Calculated properties

Cd3ZnSTe3 (R3m) (-3% biaxial strain in the (11-20) plane) was studied in DFT-HSE06, where its lattice constant a equals 4.375 Å, its lattice constant c equals 42.41 Å, its density equals 5.634 g/cm³, its mean distance to the nearest neighbour equals 2.629 Å, its shortest distance from S to its first shell of neighbours equals 2.512 Å and its longest distance from S to its first shell of neighbours equals 2.648 Å.
Within r2SCAN+SOC, NbRu2Al (Fm-3m) (+1.6% uniaxial strain along [001]) is found to have a volume of 14.7 Å³/atom. In the lab, unstrained NbRu2Al (Fm-3m) shows a volume of 14.43 Å³/atom (diffraction).
Within DFT-PBEsol, alpha-GeTe (R3m) (-1% uniaxial strain along [1-100]) (remark: without LO-TO splitting) is found to have a top optical phonon of 123 cm-1. In experiments on unstrained GeTe (rhombohedral ferroelectric, R3m), the highest zone-centre phonon is 127 cm⁻¹ (Raman scattering).
ordered Mg₀.₄Cd₀.₄Hg₀.₂Te (Imm2) (+1.6% biaxial strain in the (100) plane, other dimensions held) was studied in DFT-r2SCAN, where its energy relative to the unstrained cell equals 4.778 meV/atom and its mean in-plane stress, positive in tension equals 1.328 GPa.
Within DFT-PBEsol, NaIBr₂ (P6₃/mmc) is found to have an elastic constant C44 of -0.28 GPa.
ordered In₀.₈Ga₀.₂P₀.₆Sb₀.₄ (R3m) (at 4 GPa) was studied in DFT-r2SCAN, where its change in volume equals -6.051 %.
Within DFT-HSE06, ordered SrTi₀.₅Zr₀.₅O₃ (C2/m) is found to have an energy of formation of -3.34 eV/atom.
Within DFT-HSE06, LaTiAs (P4/nmm) (remark: without LO-TO splitting) is found to have a top optical phonon of 292 cm-1.
Within DFT-r2SCAN, Rh₂LaB₂O (I4/mmm) is found to have a lattice constant a of 3.886 Å, a lattice constant c of 10.07 Å, a density of 8.348 g/cm³, a mean distance to the nearest neighbour of 1.952 Å, a shortest distance from O to its first shell of neighbours of 1.538 Å and a longest distance from O to its first shell of neighbours of 1.538 Å.
Within DFT-HSE06, NbTiHf₂N₄ (P2/m) is found to have a volume of 10.8 Å³/atom.
Within DFT-PBEsol, PbTi₃ (Cmcm) is found to have a volume of 17.9 Å³/atom.
ordered Cd₀.₄Zn₀.₆Se₀.₈Te₀.₂ (Imm2) was studied in PET-MAD-S 1.6+D3(BJ) (machine-learned potential), where its shear modulus (Hill average) equals 21.71 GPa, its Young's modulus (Hill average) equals 57.49 GPa, its Poisson's ratio (Hill average) equals 0.324, its longitudinal speed of sound in a polycrystal equals 3.865 km/s, its transverse speed of sound in a polycrystal equals 1.972 km/s and its elastic Debye temperature equals 222.9 K.
Al₄NiSi (P4/mmm) (on the lattice of PtAl4Si) was studied in PET-OMat-S (machine-learned potential), where its lowest optical phonon at the zone centre (negative if imaginary) equals 147.3 cm⁻¹.
Within r2SCAN+rVV10, NiLa₂C₂ (I4/mmm) is found to have a density of states within about 0.2 eV of the Fermi level of 1.025 states/eV per atom.
Sn4SeS3 (Cm) was studied in rVV10, where its energy of formation equals -0.57 eV/atom.
Hf3ScAg4 (I4mm) was studied in DFT-r2SCAN, where its energy of formation equals -0.12 eV/atom.
ZnY₂GeN₄ (I4̄) was studied in DFT-r2SCAN, where its volume equals 14.5 Å³/atom.
PbTlI₃ (R3̄) was studied in PET-OMat-S (machine-learned potential), where its bulk modulus equals 13 GPa.
Nb₃Te₂ (I4/mmm) (+2% biaxial strain in the (001) plane) was studied in rev-vdW-DF2, where its density of states within about 0.2 eV of the Fermi level equals 0.575 states/eV per atom and its mean in-plane stress, positive in tension equals 4.609 GPa.
TiSn₂S₂Se₄ (P3̄m1) (+3% biaxial strain in the (0001) plane) was studied in HSE06+D3(BJ), where its computed smallest direct gap equals 0.718 eV, its energy relative to the unstrained cell equals 17.91 meV/atom and its mean in-plane stress, positive in tension equals 4.168 GPa.
AlLaSeS (Pm) was studied in RPA@r2SCAN, where its energy of formation equals -1.64 eV/atom.
Within DFT-r2SCAN, Nb₆TiZr₂ (Fmmm) (at 9 GPa) is found to have a volume of 17.9 Å³/atom.
Within DFT-PBEsol, In₄SbBi₃ (P4̄3m) is found to have a lowest optical phonon at the zone centre (negative if imaginary) of 21.61 cm⁻¹.
Within DFT-PBEsol, Cd₄ZnBeS₆ (Cm) is found to have an energy of formation of -0.74 eV/atom.
NiZr₄Ge (I422) was studied in r2SCAN+rVV10, where its energy of formation equals -0.53 eV/atom.
Within PET-OMat-S (machine-learned potential), NaAsSe₂ (R3̄m) is found to have a volume of 23.7 Å³/atom. In the lab, NaAsSe2 (Pc) shows a volume of 25.47 Å³/atom (100 K, diffraction).
GaNbO4 (Pnc2) was studied in DFT (LDA) (remark: doubtful: it includes the strain energy of another functional's geometry), where its energy of formation equals -2.72 eV/atom.
Within DFT-PBEsol, Sn₂Al₃RhZr₃ (P6̄2m) (remark: doubtful) is found to have a phonon-limited resistivity at 300 K of 280.1 μΩ cm.
Within SevenNet-0 (machine-learned potential), Zr₂N (P3̄1m) is found to have a volume of 16.2 Å³/atom.
In₃SbTe₂ (Immm) was studied in DFT-r2SCAN (remark: without LO-TO splitting), where its top optical phonon equals 126 cm-1.
Within vdW-DF2, Ag₃Pt (Pm3̄m) (+2% uniaxial strain along [001], other dimensions held) (remark: without LO-TO splitting) is found to have a top optical phonon of 134 cm-1.
BaInFeF6 (P3m1) was studied in DFT-PBEsol, where its net moment equals 0.56 μB/atom.